cubic Al1 Cu1 (Pm-3m, #221), lattice fixed to that of NiAl by PBEsol -> calculated band gap 0.00 eV; vs experiment: unstrained Al1 Cu1 (body-centered orthorhombic): band gap 0 eV (metallic, no gap)
antiperovskite Ti3InC (Pm-3m), on the lattice of Ti3AlC by r2SCAN -> lowest optical phonon at the zone centre (negative if imaginary) 181.8 cm⁻¹, electron-phonon coupling constant λ 0.287, electrons' mean free path at 300 K 4.147 nm
cubic Al1 In3 P4 (P-43m, #215) by PBEsol -> density 4.290 g/cm³, mean distance to the nearest neighbour 2.443 Å, lattice constant a 5.766 Å, mean distance from In to its 4 nearest neighbours 2.536 Å, mean distance from Al to its 4 nearest neighbours 2.387 Å
white tin (Sn), at 3 GPa by PBE+D3(BJ) -> lowest optical phonon at the zone centre (negative if imaginary) 45.34 cm⁻¹
niningerite (MgS) by GW (G0W0 from PBE) -> calculated band gap 4.27 eV
cubic B6 Y1 (Pm-3m, #221), at 10 GPa by LDA -> density of states within about 0.2 eV of the Fermi level 0.116 states/eV per atom
cubic As1 In4 Sb3 (P-43m, #215) by HSE06 (remark: doubtful: it includes the strain energy of another functional's geometry) -> energy of mixing from InAs and InSb in the F-43m structure 17.49 meV/atom
orthorhombic Ta1 W3 (Cmmm, #65) by rev-vdW-DF2 -> volume 16.3 Å³ per atom
hexagonal Si1 W1 (P-6m2, #187) by PBEsol -> density 12.00 g/cm³, mean distance to the nearest neighbour 2.508 Å, lattice constant a 3.107 Å, lattice constant c 3.506 Å, mean distance from the Si site to its 6 nearest neighbours 2.508 Å
trigonal C2 Nb1 Ta2 V1 (P3m1, #156) by MACE-MPA-0 (machine-learned potential) -> lowest optical phonon at the zone centre (negative if imaginary) 69.42 cm⁻¹
zinc-blende ZnS (F-43m), -0.8% biaxial strain in the (001) plane by PBEsol -> electron effective mass 0.17 electron masses; vs experiment: unstrained ZnS (zincblende, F-43m): electron mass 0.34 m_e (average mass at zone centre)
cubic O4 Si1 Ti1 (F-43m, #216) by MACE-MPA-0 (machine-learned potential) -> shear modulus (Hill average) 26.73 GPa, Young's modulus (Hill average) 73.94 GPa, Poisson's ratio (Hill average) 0.383, longitudinal speed of sound in a polycrystal 8.712 km/s, transverse speed of sound in a polycrystal 3.796 km/s, elastic Debye temperature 463.5 K
MgGeN2 (R-3m) by PBEsol -> lattice constant a 2.965 Å, lattice constant c 14.93 Å, density 5.476 g/cm³, mean distance to the nearest neighbour 2.080 Å, shortest distance from Ge to its first shell of neighbours 2.040 Å, longest distance from Ge to its first shell of neighbours 2.040 Å; vs experiment: MgGeN2 (Pna21): density 4.41 g/cm³ (X-ray density, X-ray powder diffraction)
delafossite CuInO2 (R-3m, #166) by PBEsol (remark: doubtful) -> lattice constant c 17.31 Å; vs experiment: a = 3.29, c = 17.39 Å (3-layer polytype, powder)
tetragonal C2 Hf1 Ta1 (P4/mmm, #123), lattice fixed to that of TaNbC2 by PBEsol -> phonon-limited resistivity at 300 K 11.9 μΩ cm
RhTe2 (Pa-3) by PET-OMAD-S (machine-learned potential) (remark: without LO-TO splitting) -> highest zone-center phonon 198 cm⁻¹
tetragonal Al1 As4 In3 (P-4m2, #115) by PBE -> volume 27.9 Å³ per atom
AlBNAs (R3m), -3% biaxial strain in the (0001) plane by PBEsol on HSE06 bands+SOC -> electron mobility at 300 K (mean over directions) 414.5 cm²/(V s), electron mobility at 300 K (in the strained plane, on average) 374.6 cm²/(V s), electron mobility at 300 K (normal to the strained plane) 494.4 cm²/(V s)
cubic Li2 O1 (Fm-3m, #225), at 4 GPa by PBEsol -> volume 7.7 Å³ per atom; vs experiment: Li2 O1 (Fm-3m) at ambient pressure: volume 8.23 Å³/atom (diffraction)
SrAlSiH (P3m1), -2.25% biaxial strain in the (0001) plane by PBEsol on HSE06 bands+SOC (remark: doubtful) -> electron mobility at 300 K (normal to the strained plane) 38.54 cm²/(V s)
rock salt BaS (Fm-3m, #225), -2% (001) biaxial strain by PBEsol -> volume 30.8 Å³ per atom; vs experiment: unstrained BaS (Fm-3m): volume 32.58 Å³/atom (diffraction)
hexagonal N1 Ta1 (P-62m, #189) by PET-OMat-S (machine-learned potential) -> volume 11.6 Å³ per atom; vs experiment: volume 11.34 Å³/atom (diffraction)
B2 LiHg by PET-OMAD-S (machine-learned potential) -> formation energy -0.43 eV per atom; vs experiment: formation enthalpy -88 kJ/mol
B3 BeTe, (110) biaxial strain, ε∥ = +3.6%, ε⊥ = 0 by SCAN -> calculated smallest direct gap 3.429 eV; vs experiment: unstrained BeTe (zinc blende, F-43m): smallest direct gap 4.1 eV (300 K, optical reflection)
cubic diamond (C), -0.8% (001) biaxial strain by r2SCAN -> electron effective mass 0.38 electron masses; vs experiment: unstrained C (diamond, Fd-3m): electron mass 0.386 m_e (single crystal, conductivity, time-resolved cyclotron resonance)
rhombohedral Li1 S2 Sc1 (R-3m, #166), [1-100] axis strained uniaxially by +2.25% by PBEsol -> bulk modulus 57 GPa
cubic Au1 Ta3 (Fm-3m, #225) by PBEsol -> bulk modulus 216 GPa
tetragonal C2 Ta1 Zr1 (P-4m2, #115) by PBEsol -> phonon-limited resistivity at 300 K 17.5 μΩ cm
tetragonal Hf1 Ni1 Ru1 Si2 (I-4m2, #119) by PET-OMAD-S (machine-learned potential) -> volume 14.1 Å³ per atom
rhombohedral Ge1 N2 Zn1 (R-3m, #166), -2.4% (0001) biaxial strain by RPBE -> energy relative to the unstrained cell 18.41 meV/atom, mean in-plane stress, positive in tension -12.48 GPa
HfPd2 (I4/mmm) by PBEsol -> formation energy -0.82 eV per atom
fluorite-type ScH2 by PET-OMAD-S (machine-learned potential) -> bulk modulus 96 GPa; vs experiment: bulk modulus 114 GPa